{"compound": "monoclinic GeSiS3", "space_group": "P21/c, no. 14", "method": "r²SCAN+rVV10", "volume [Å³/atom]": 23}
{"compound": "alpha-ErAlB4", "method": "BEEF-vdW", "volume [Å³/atom]": 10}
{"compound": "monoclinic Ca2LaSbO6", "space_group": "P21/c, no. 14", "method": "r²SCAN", "volume [Å³/atom]": 14}
{"compound": "LiInS2", "space_group": "Pna21", "method": "r²SCAN", "volume [Å³/atom]": 23, "observed": "volume 22.43 Å³/atom (diffraction)"}
{"compound": "V2ReTc", "space_group": "Fm-3m", "method": "r²SCAN+rVV10", "volume [Å³/atom]": 14}
{"compound": "tetragonal Ca(NH2)2", "space_group": "I41/amd, no. 141", "method": "r²SCAN", "volume [Å³/atom]": 10}
{"compound": "rhombohedral MgBi", "space_group": "R-3m, no. 166", "method": "r²SCAN", "volume [Å³/atom]": 29}
{"compound": "trigonal Li2ThBi2", "space_group": "P-3m1, no. 164", "method": "r²SCAN+rVV10", "volume [Å³/atom]": 28}
{"compound": "rhombohedral Sr2MnFeO6", "space_group": "R-3m, no. 166", "method": "r²SCAN+U", "volume [Å³/atom]": 12}
{"compound": "MoNiB", "space_group": "Pnma", "method": "r²SCAN", "volume [Å³/atom]": 10}
{"compound": "BaErO2F", "space_group": "Pnma", "method": "r²SCAN", "volume [Å³/atom]": 17}
{"compound": "orthorhombic NaLaTi2O6", "space_group": "Cmcm, no. 63", "method": "r²SCAN", "volume [Å³/atom]": 12}
{"compound": "Sr3NiRh", "space_group": "R3m", "method": "r²SCAN+rVV10", "volume [Å³/atom]": 35}
{"compound": "hexagonal BaPdAs", "space_group": "P63/mmc, no. 194", "method": "r²SCAN", "volume [Å³/atom]": 26}
{"compound": "tetragonal LaI2", "space_group": "I4/mmm, no. 139", "method": "r²SCAN+rVV10", "volume [Å³/atom]": 36, "observed": "volume 35.81 Å³/atom (diffraction)"}
{"compound": "Cs2Sn2O3", "space_group": "Pmn21", "method": "r²SCAN+rVV10", "volume [Å³/atom]": 26, "observed": "Cs2Sn2O3 (Pnma): volume 26.63 Å³/atom (diffraction)"}
{"compound": "tetragonal ThPt2", "space_group": "I4/mmm, no. 139", "method": "r²SCAN+rVV10", "volume [Å³/atom]": 21}
{"compound": "tetragonal PdSi39", "space_group": "I-4, no. 82", "method": "r²SCAN", "volume [Å³/atom]": 20}
{"compound": "tetragonal NdFeSi", "space_group": "P4/nmm, no. 129", "method": "r²SCAN", "volume [Å³/atom]": 20}
{"compound": "monoclinic BaPbSi2O6", "space_group": "P21, no. 4", "method": "r²SCAN+rVV10", "volume [Å³/atom]": 15, "observed": "BaPbSi2O6 (Cmcm): volume 15.51 Å³/atom (296 K, diffraction)"}
{"compound": "cubic Ca4P6N12Te", "space_group": "I-43m, no. 217", "method": "r²SCAN", "volume [Å³/atom]": 15}
{"compound": "monoclinic BaPb2O5", "space_group": "C2/c, no. 15", "method": "r²SCAN+rVV10", "volume [Å³/atom]": 17}
{"compound": "LaPd2", "space_group": "P6/mmm", "method": "GGA-PBE", "volume [Å³/atom]": 23}
{"compound": "hexagonal HfIr3B4", "space_group": "P63/m, no. 176", "method": "GGA-PBEsol", "volume [Å³/atom]": 11, "observed": "volume 10.75 Å³/atom (diffraction)"}